Ba5Re3O15Br (space group P63cm) was studied in HSE, where its calculated band gap equals 4.08 eV.
AlO(OH) (space group Pmn2_1, No. 31) was studied in HSE, where its calculated band gap equals 7.86 eV.
Within r2SCAN+rVV10, BaTa2S4 (space group Pbcm, No. 57) (NM calculation) is found to have a calculated band gap of 0.55 eV.
ScGeSi (space group Cmcm, No. 63) was studied in r²SCAN, where its calculated band gap equals 0.00 eV.
ScGe2F7 (space group C2, No. 5) was studied in HSE, where its calculated band gap equals 5.72 eV.
Within HSE, InTeCl (space group Pnnm, No. 58) is found to have a calculated band gap of 2.45 eV.
Within HSE, BeGeN2 (space group Pmc2_1, No. 26) is found to have a calculated band gap of 4.81 eV. When it is measured, the band gap is 4.9 eV (powder, diffuse reflectance).
Ra2Pb(BO3)2 (space group C2/m, No. 12) was studied in DD-r2SCANH with spin-orbit coupling, where its calculated band gap equals 4.81 eV.
Within r²SCAN, AlWO4 (space group C2/m, No. 12) is found to have a calculated band gap of 1.41 eV.
Within HSE, Cs2AuCl (space group P4/mmm, No. 123) is found to have a calculated band gap of 1.89 eV.
RbCd(CO3)F (space group P-6m2, No. 187) was studied in DD-r2SCANH with spin-orbit coupling, where its calculated band gap equals 5.92 eV. In the lab, it shows an optical gap of 5.05 eV (powder, diffuse reflectance).
AlTiO3 (space group R32, No. 155) was studied in HSE, where its calculated band gap equals 1.63 eV.